{"compound": "CaZn₅Te₆", "space_group": "P3̄1m, trigonal", "method": "HSE06", "remark": "doubtful: the cell and its end members may not have kept one structure", "energy of mixing from CaTe and ZnTe in the P63/mmc structure [meV/atom]": 39.82}
{"compound": "SrAu2O4", "space_group": "I41/a", "system": "on the lattice of BaAu2O4", "method": "TASK", "calculated band gap [eV]": 1.93}
{"compound": "SnCd₄Se₅", "space_group": "I4̄, tetragonal", "system": "+1% biaxial strain in the (001) plane", "method": "SG4", "volume [Å³/atom]": 30.0}
{"compound": "rock-salt KF", "method": "SCAN", "volume [Å³/atom]": 18.6, "observed": "volume 19.11 Å³/atom (diffraction)"}
{"compound": "In₄Al₂AsPSb₄", "space_group": "C2, monoclinic", "system": "at 1 GPa", "method": "r2SCAN", "calculated smallest direct gap [eV]": 0.503}
{"compound": "Ca₂PdO₄", "space_group": "Cmmm, orthorhombic", "method": "r2SCAN+D3(BJ)", "remark": "without LO-TO splitting", "highest zone-center phonon frequency [cm-1]": 537}
{"compound": "CdMn₂TiO₆", "space_group": "R3, rhombohedral", "system": "on the lattice of CdMn2SnO6", "method": "OFR2", "calculated band gap [eV]": 0.98}
{"compound": "RbLiWO4", "space_group": "I-4", "system": "-1.2% uniaxial strain along [001]", "method": "PET-OMAD-S (machine-learned potential)", "volume [Å³/atom]": 18.4}
{"compound": "AgGeSeF", "space_group": "P4/nmm, tetragonal", "method": "PBEsol", "formation energy [eV/atom]": -0.72}
{"compound": "Hf₂AlC MAX phase", "method": "HSE06", "volume [Å³/atom]": 16.6}
{"compound": "Cu₂GeSSe₂", "space_group": "Cmc2₁, orthorhombic", "system": "-1.2% biaxial strain in the (010) plane", "method": "mBJ", "calculated band gap [eV]": 0.60}
{"compound": "PtPdSi₄", "space_group": "P4/mmm, tetragonal", "method": "r2SCAN", "remark": "without LO-TO splitting", "highest zone-center phonon frequency [cm-1]": 401}